DFT results

1. barium titanium tin oxide (Ba2TiSnO6) (P4/mmm), uniaxial [100] strain of +1%: rigid-ion Morse (force field) volume 13.5 Å³/atom
2. ruthenium antimonide (Ru3Sb) (Pmmn): GGA-PBE volume 15.6 Å³/atom
3. intermetallic CoPd2NiAl4 (I4mm): SevenNet-l3i5 (machine-learned potential) volume 13.3 Å³/atom
4. magnesium zinc oxide (Mg5Zn2O7) (C2/m), uniaxial [010] strain of +4.5%: GGA-PBEsol volume 9.7 Å³/atom
5. intermetallic Be12Co (I4/mmm), (001) biaxial strain, ε = -1%: GGA-PBEsol volume 7.8 Å³/atom
6. rhombohedral TiBaO3: GGA-PBE volume 13.7 Å³/atom; vs lab value: volume 12.84 Å³/atom (diffraction)
7. zinc blende ZrC (F-43m): PET-OMat-S (machine-learned potential) volume 16.5 Å³/atom; vs lab value: ZrC (Fm-3m): volume 12.98 Å³/atom (298 K, diffraction)
8. Mg3HgO4 (Cmmm), -2.25% biaxial strain in the (100) plane: SCAN volume 10.4 Å³/atom
9. Cd2PI (R3m), (0001) biaxial strain, ε = -1.5%: PBE+D3(BJ) volume 30.5 Å³/atom
10. Ge2BiSb3Te8 (R3m), (0001) biaxial strain, ε = -1.5%: rev-vdW-DF2 volume 31.1 Å³/atom
11. B2AsSb (P-4m2): GGA-PBE volume 16.0 Å³/atom
12. Mo4S3Se2Te3 (P3m1): PBE+D3(BJ) volume 20.1 Å³/atom
13. Fe2AlO4 (R3m): PBE+U volume 10.5 Å³/atom
14. rock-salt ScS (Fm-3m), +1.5% biaxial strain in the (110) plane: BLYP volume 19.1 Å³/atom; vs lab value: unstrained ScS (Fm-3m): volume 17.23 Å³/atom (diffraction)
15. rhenium silver chloride (ReAg2Cl6) (R-3), (0001) biaxial strain, ε = -0.8%: rev-vdW-DF2 volume 22.5 Å³/atom; vs lab value: unstrained ReAg2Cl6 (R-3): volume 23.19 Å³/atom (293 K, diffraction)
16. Sn2SbI (P-6m2): r²SCAN volume 34.3 Å³/atom
17. Pt6InAs (P4/mmm): GGA-PBE volume 16.3 Å³/atom
18. ordered CdS0.25Se0.75 (Cm): MACE-MPA-0 (machine-learned potential) volume 29.2 Å³/atom
19. silver arsenide (Ag3As) (Pmm2): GGA-PBEsol volume 17.1 Å³/atom
20. Sc2Ge2Se5 (P-3m1): LDA volume 22.2 Å³/atom
21. intermetallic NbV (Pm-3m): PET-OMat-S (machine-learned potential) volume 16.0 Å³/atom
22. potassium bismuth fluoride (KBiF4) (R-3m): LDA volume 16.1 Å³/atom
23. Ta2NbCN2 (Amm2): GGA-PBE volume 11.8 Å³/atom
24. VFeC (P3m1), -0.8% uniaxial strain along [0001]: revPBE volume 10.3 Å³/atom